First-principles data

| compound | symmetry | case | theory | remark | result | lab value |
|---|---|---|---|---|---|---|
| MnHg3Se4 | Pmn21 | - | DFT (r2SCAN) | - | largest atomic moment 4.27 μB; magnetisation 0.00 T; size of the spin polarisation at Fermi level 0.0 %; lead of parallel spins over the best other order -11 meV per magnetic atom | - |
| BiAc4O4Br | Cm | - | r²SCANh | - | energy of formation -3.13 eV/atom | - |
| Ta3Zr2Cl2 | P-4m2 | - | DFT (PBE) | - | volume 23.5 Å³/atom | - |
| RhScTe | F-43m | - | hybrid DFT (HSE06) | - | calculated least direct gap 1.00 eV | - |
| Y3Gd2P4 | C2/m | - | DFT (r2SCAN) | - | largest atomic moment 7.09 μB; lead of parallel spins over the best other order -37 meV per magnetic atom | - |
| NpK2O4 | I4/mmm | - | DFT (r2SCAN) | - | shear modulus 31 GPa; Young's modulus 80 GPa | - |
| LaZrZn7 | R-3m | - | DFT (r2SCAN) | - | largest atomic moment 0.62 μB; magnetisation 0.00 T; size of the spin polarisation at Fermi level 0.0 %; lead of parallel spins over the best other order -3 meV per magnetic atom | - |
| Mg3Er | Fm-3m | - | DFT (PBE) | - | shear modulus 24 GPa; Young's modulus 60 GPa | - |
| SnCs4O4 | C2/c | - | DFT (PBE) | - | volume 27.5 Å³/atom | SnCs4O4 (P21/c): volume = 25.88 Å³/atom (diffraction) |
| GaLiH4 | Cc | - | DFT (r2SCAN) | - | bulk modulus 6 GPa | - |
| LiMo2S4F | P-3m1 | - | r²SCAN+rVV10 | - | shear modulus 35 GPa; Young's modulus 87 GPa | - |
| CuTa3S6 | C2/m | - | DFT (r2SCAN) | - | net moment 0.00 μB/atom | - |
| PdLa2As2 | P63/mmc | - | r²SCAN+rVV10 | - | energy of formation -1.57 eV/atom | - |
| InIr2Zr2 | P4/mbm | - | DFT (r2SCAN) | - | net moment 0.00 μB/atom | - |
| Cs2KBiCl6 | P21/c | - | r²SCAN+rVV10 | - | calculated least direct gap 4.48 eV | Cs2KBiCl6 (Fm-3m): optical gap = 3.35 eV (powder, diffuse reflectance) |
| Ta2NiO6 | P42/mnm | - | r²SCAN+U | the magnetic order is undecided | largest atomic moment 1.72 μB; magnetisation 0.23 T; lead of parallel spins over the best other order 0.0 meV per magnetic atom | ordered moment = 1.93 μB (for Ni, at 2 K, by neutron diffraction, on a powder) |
| Sm2Ni3Ge | R-3m | - | DFT (PBE) | - | bulk modulus 107 GPa | - |
| OsCrBa2O6 | P-6m2 | transition: Néel | r²SCAN linear response | - | mean-field Néel temperature by linear response 991 K; Curie-Weiss temperature by linear response -931 K; magnon bandwidth by linear response 219 meV; magnon speed by linear response 66.3 km/s | - |
| TcCuSr2O5 | Pmmm | - | DFT (r2SCAN) | - | largest atomic moment 1.35 μB; magnetisation 0.00 T; size of the spin polarisation at Fermi level 0.0 %; lead of parallel spins over the best other order -317 meV per magnetic atom | - |
| MnSmO3 | P63cm | - | hybrid DFT (HSE06) | - | volume 13.1 Å³/atom | MnSmO3 (Pnma): volume = 11.73 Å³/atom (diffraction) |
| CsInBiSb | Pc | - | r²SCAN+rVV10 | - | bulk modulus 20 GPa | - |
| Tl2MnS6 | R-3 | - | DFT (r2SCAN) | - | volume 22.2 Å³/atom | - |
| NiMnC2O6 | R-3 | start: HSE06 | spin-polarised G₀W₀@HSE06 (with PBE+U's spin-orbit coupling added) | - | band gap by G0W0 from HSE06 with spin-orbit coupling 6.56 eV; splitting of the conduction edge between the spins by G0W0 from HSE06 with spin-orbit coupling 0.59 eV; margin from the conduction edge up to the lowest empty d level by G0W0 from HSE06 with spin-orbit coupling 0.00 eV | - |
| EuB2O3F2 | P-3 | - | DFT (r2SCAN) | the magnetic order is undecided | net moment 0.88 μB/atom | - |
| PtK2Se2 | Immm | - | r²SCAN+rVV10 | - | volume 26.4 Å³/atom | - |
| ThBaO3 | I4/mcm | - | DFT (r2SCAN) | - | volume 18.4 Å³/atom | ThBaO3 (Pm-3m): volume = 17.98 Å³/atom (diffraction) |
| MnTi5Sb2O16 | Pmmm | - | r²SCAN+U | - | density 5.05 g/cm³; energy above competing phases 25 meV/atom | - |
| Ta2Ca3Na2O9 | R32 | - | DFT (r2SCAN) | - | calculated least direct gap 4.35 eV | - |
| NaCdSb | Pnma | - | r²SCAN+rVV10 | - | density 5.39 g/cm³; energy above competing phases 10 meV/atom; cohesive energy 2.18 eV/atom | - |
| Mo2InRbO8 | P-3m1 | - | DFT (r2SCAN) | - | density 3.83 g/cm³; energy above competing phases 7 meV/atom; cohesive energy 5.23 eV/atom | - |
| Na2MgN12 | P2/m | - | DFT (r2SCAN) | - | net moment 0.00 μB/atom | - |
| ZnCu2GeSe4 | P-42m | - | HSEsol | - | net moment 0.00 μB/atom | - |